Compound; Symmetry; Case; experiment; Functional; Remark; Result
MnCo2Ge; Fm-3m; -4.5% biaxial strain in the (001) plane; -; r2SCAN; -; "density 9.197 g cm⁻³; mean distance to the closest neighbouring atom 2.438 Å; smallest first-neighbour distance of cobalt 2.438 Å; largest Co–ligand distance in the first coordination shell 2.438 Å; relative change in the (001) interplanar spacing 5.773 %"
RuRhGa₂; P4/mmm; -; -; BEEF-vdW; without LO-TO splitting; highest-frequency Γ mode without LO–TO splitting 244 cm⁻¹
NaAgPbSnCl₆; R3; -; -; PET-OMat-S (machine-learned potential); -; formation energy -1.27 eV/atom
Rh₃Al₅; P6̄m2; -; -; HSE06; doubtful; electronic DOS in a window of about ±0.2 eV centered on the Fermi energy 0.376 states/eV per atom
3R-copper(I) aluminate; -; -; volume = 10.04 Å³/atom (diffraction); PBEsol; -; volume 9.9 Å^3/atom
Pb₄SnTe₅; R3̄m; -; -; PBEsol; -; volume 33.0 Å^3/atom
NaInSnF₆; P312; -; -; GW (G0W0 from HSE06); -; computed lowest direct band-gap energy E_dir 6.819 eV
TiV₂RuN₄; P3̄m1; -; -; PBEsol; -; "lowest zone-center optical phonon frequency (negative if imaginary) 112.4 cm⁻¹; phonon contribution to the basal-plane electrical resistivity at room temperature 24.18 μΩ-cm; phonon-induced electrical resistivity in the c direction at room temperature 163.5 μΩ-cm; λ_e-ph 0.579; conduction-electron mean free path at room temperature 3.465 nm"
TiTaNb₆; Amm2; at the lattice parameters of TiTaW₆; -; PBEsol; -; electrical resistivity at 300 K 27.5 μΩ-cm
AgTaCl₆; R3̄; +0.75% equibiaxial strain in (0001); -; r2SCAN; -; "strain energy per atom 0.261 meV per atom; average in-plane stress (tensile positive) 0.210 GPa"
MgBiAsO4; Cm; -; -; LC-ωPBE; -; computed band gap 8.57 eV
Zr₃V₃C₅N; P4/mmm; -; -; MACE-MPA-0 (machine-learned potential); without LO-TO splitting; highest-frequency Γ mode without LO–TO splitting 684 cm⁻¹
Sr₂NiCuSb₂; P6̄m2; -1.2% equibiaxial strain in (0001); -; HISS+SOC; -; volume 25.3 Å^3/atom
Mg₃Zr₂; R3̄m; +3% biaxial strain parallel to (0001), zero out-of-plane strain; -; PET-MAD-S 1.6 (machine-learned potential); -; lowest zone-center optical phonon frequency (negative if imaginary) 57.70 cm⁻¹
HfScCu; I4mm; at the lattice parameters of HfTiCu; -; r2SCAN; -; "ab-plane ρ × λ 8.246 10⁻¹⁶ Ω m²; ρλ along the c-axis 18.92 10⁻¹⁶ Ω m²"
CdCoNiPb; F4̄3m; -; -; SevenNet-0 (machine-learned potential); -; "G_VRH 16.47 GPa; Young's modulus (Voigt–Reuss–Hill average) 47.06 GPa; second-order elastic constant C11 116.1 GPa; second-order elastic constant C12 106.4 GPa; second-order elastic constant C44 34.95 GPa; polycrystalline Poisson's ratio ν (Hill average) 0.428"